- Nd2Ga2Te (space group R-3m), (0001) surface: r²SCAN work function 4.72 eV
- Ti8ON3 (space group C2/m), interstitial F: r²SCAN binding energy of one added F atom 3.24 eV, volume that one added F atom takes up 3.8 Å³, change of the cell's net moment with one F atom added 0.00 μB
- W₂HfO₈ (space group #198), start: r²SCAN: GW (G₀W₀@r2SCAN) computed band gap 6.34 eV
- Y₄GeSe₃ (space group #139), (100) surface: r²SCAN surface energy 0.65 J/m2
- ZrS₅ (space group #63): rev-vdW-DF2 magnetic moment 0.00 μB/atom
- SnIn₂ZnP₄ (space group #121): r2SCAN+rVV10 magnetic moment 0.00 μB/atom
- MgZn3O4 (space group Cm): HSE06 computed band gap 3.08 eV [experiment: MgZn3O4 (alloy, P63mc): band gap = 3.83 eV (film, optical absorption)]
- Tb₃NS₃ (space group #62): r2SCAN+rVV10 density 6.65 g/cm³, energy above competing phases -1 meV/atom
- CdMnI4 (space group C2/m): r2SCAN+rVV10 volume 34.9 Å³/atom
- LiB₆C (space group #38): r²SCAN shear modulus 194 GPa, Young's modulus 441 GPa
- Pd₂MgSb (space group #225), compare: mixture: RPBE volume in RPBE 18.06 Å³ per atom, formation energy in RPBE -0.581 eV per atom
- VTe₂ (space group #12): r2SCAN+rVV10 density 6.55 g/cm³, energy above competing phases 99 meV/atom, cohesive energy 3.76 eV/atom, states at Fermi level 0.47 per eV per atom
- Al₇Ag₁₆SbB₈O₃₂ (space group #82): HSE06 magnetic moment 0.00 μB/atom
- chalcopyrite Ga₂SbAs, (102) surface: r²SCAN adsorption energy of whole CH4 in r2SCAN -0.09 eV
- AuAg₃La₂₀S₃₂ (space group #82), (110) surface: r²SCAN surface energy 0.59 J/m2
- LaOs2Si2 (space group I4/mmm), (001) surface: PET-MAD adsorption energy of whole H2O by a learned potential, which relaxed the structures -0.74 eV
- ZnTi₂Ge₃ (space group #38): r²SCAN shear modulus 75 GPa, Young's modulus 186 GPa
- SnTi₃C₄ (space group #221): r²SCAN bulk modulus 236 GPa
- AlCo₄Mn₃ (space group #139): r²SCAN shear modulus 125 GPa, Young's modulus 311 GPa
- Zn₃LaGe (space group #107): r²SCAN magnetic moment 0.00 μB/atom
- WTl₂O₄ (space group #164): HSE06 computed least direct gap 4.41 eV, computed band gap with spin-orbit coupling 4.00 eV
- Ba₃GeO₅ (space group #140): r²SCAN computed band gap 3.64 eV
- Ta₂CTe₂ (space group #156): vdW-DF-cx depth of a free layer's highest filled level below the vacuum's 4.18 eV, step in the vacuum level across a free layer 0.10 eV, computed excess of a free layer's band gap over the crystal's 0.00 eV, net moment of a free layer 0 μB per nm², exfoliation energy 26.3 meV/Å²
- B32 ZnLi, (111) surface: GGA-PBEsol work function 2.94 eV
- LaBa₂AsO₆ (space group #225): GGA-PBEsol density 6.63 g/cm³
- Pd₂MgSi (space group #62): r²SCAN bulk modulus 126 GPa
- Co₃Zn₂O₈ (space group #212): r²SCAN volume 10.1 Å³/atom
- Ti₅GeN₄ (space group #194): r²SCAN shear modulus 147 GPa, Young's modulus 366 GPa
- ZnCa₇F₁₆ (space group #225), spin-restricted: PBE0 volume 13.2 Å³/atom
- MnScGe (space group #189), (112̄1) surface: r²SCAN surface energy 1.41 J/m2
- Pd₄La₃Ge₄ (space group #71), (112) surface: r²SCAN work function 3.59 eV
- CuLaBaTe₃ (space group #62), (001) surface: r2SCAN+rVV10 surface energy 0.55 J/m2